DFT results

Within r²SCAN, MnCoB2 (space group Pmn21) is found to have a near-Fermi-level density of states (DOS, window half-width ≈ 0.2 eV) of 0.339 states/eV per atom, a spin polarization near the Fermi level of -47.42 % and a largest atomic spin magnetic moment of 2.380 μ_B.

Cd₂AgZn (space group Fm3̄m) was studied in r²SCAN, where its near-Fermi-level density of states (DOS, window half-width ≈ 0.2 eV) equals 0.186 states/eV per atom, its average Fermi velocity equals 16.05 10⁵ m/s, its elastic constant C11 equals 74.56 GPa, its elastic constant C12 equals 79.46 GPa and its elastic constant C44 equals 37.85 GPa.

In the lab, unstrained TiS (R-3m) shows a volume of 14.86 Å³/atom (diffraction). Within PBEsol, TiS (titanium monosulfide) (space group P6̄m2) (ε_[0001] = +2%, uniaxial) is found to have a volume per atom of 14.4 Å^3/atom.

KFe2Hg9 (space group P6/mmm) was studied in MACE-MPA-0 (machine-learned potential), where its volume per atom equals 26.2 Å^3/atom.

In the lab, RbCl (Fm-3m) at ambient pressure shows a volume of 35.63 Å³/atom (diffraction). rock-salt rubidium chloride (space group Fm3̄m) (P = 1.5 GPa) was studied in MS2, where its volume per atom equals 33.5 Å^3/atom.

Within PBE, HfZrTiN₃ (space group P6̄m2) ((0001) plane strained biaxially by +1%) is found to have a volume per atom of 11.4 Å^3/atom.

LaTiO₂S (space group P4/mmm) (P = 4 GPa) was studied in SevenNet-l3i5 (machine-learned potential), where its volume per atom equals 14.5 Å^3/atom.

Within r²SCAN, Ba₂SrTi₃O₉ (space group Cmmm) ((001) plane strained biaxially by -2%) is found to have an average electron effective mass of 0.62 m0.

La₂ScAlO₆ (space group P4/mmm) was studied in MACE-MPA-0 (machine-learned potential), where its volume per atom equals 12.3 Å^3/atom.

BaSr₂MgGe₂O₈ (space group P3̄m1) (under biaxial strain of -4.5% in the (0001) plane, other dimensions fixed) was studied in PBE, where its average electron effective mass equals 0.41 m0.

Experiment gives Ni2Si (Pnma) a formation enthalpy of -33.5 kcal/mol, or -0.484 eV/atom (298 K). θ-dinickel silicide (space group P6₃/mmc) was studied in PBE (remark: doubtful: it includes the strain energy of another functional's geometry), where its enthalpy of formation equals -0.48 eV/atom.

Within PBEsol, FePt3Ni2 (space group P2/m) is found to have an enthalpy of formation of -0.14 eV/atom.

WTi₂Se₆ (space group C2/m) was studied in LDA, where its near-Fermi-level density of states (DOS, window half-width ≈ 0.2 eV) equals 0.572 states/eV per atom.

Within r²SCAN, PbSn₂Se₃ (space group P3̄m1) is found to have a calculated electronic band gap of 0.00 eV.

Within PBEsol, TiPtSi (space group Pnma) ((001) plane strained biaxially by +3%) is found to have a volume per atom of 15.1 Å^3/atom.

Within PBEsol, TlAu3NI (space group P3m1) is found to have a D_calc of 9.826 g/cm^3, an avg. NN distance rNN of 2.374 Å, a unit-cell parameter a of 5.683 Å, a cell parameter along the c axis of 5.657 Å and an average of the 12 shortest interatomic distances from the Tl site of 3.416 Å.